DFT results

Fe1 Mn1 Nb2 in P4/mmm
functional: LDA
net moment: 0.15 μB per atom

Cd1 Mg1 O6 Sn2 in R3, +3% equibiaxial strain in (0001), other strain components zero
functional: HSE06@PBE
computed smallest direct gap: 2.792 eV

Al1 Ga2 Sb3 in Cm
functional: rSCAN
remark: doubtful: it includes the strain energy of another functional's geometry
energy relative to the Imm2 order: -0.192 meV/atom

Ga3 Hf3 Nb2 in P63/mcm
functional: LDA
density of states within about 0.4 eV of the Fermi level: 0.556 states/eV per atom

Cu3 In5 in Pm, -1% equibiaxial strain in (001)
functional: PET-OMat-S (machine-learned potential)
volume: 20.6 Å³ per atom

P1 Ta1 in I41md
functional: PBE
lowest optical phonon at the zone centre (negative if imaginary): 138.6 cm⁻¹

A-type La2O3
functional: MS2
computed band gap: 4.01 eV
experiment: band gap 5.5 eV (optical edge)

HgZnS2 in Cm, -0.8% biaxial strain in the (001) plane
functional: r2SCAN
lattice constant a: 13.16 Å
lattice constant b: 3.933 Å
lattice constant c: 11.51 Å
density: 6.112 g/cm³
mean distance to the nearest neighbour: 2.382 Å
shortest distance from Hg to its first shell of neighbours: 2.533 Å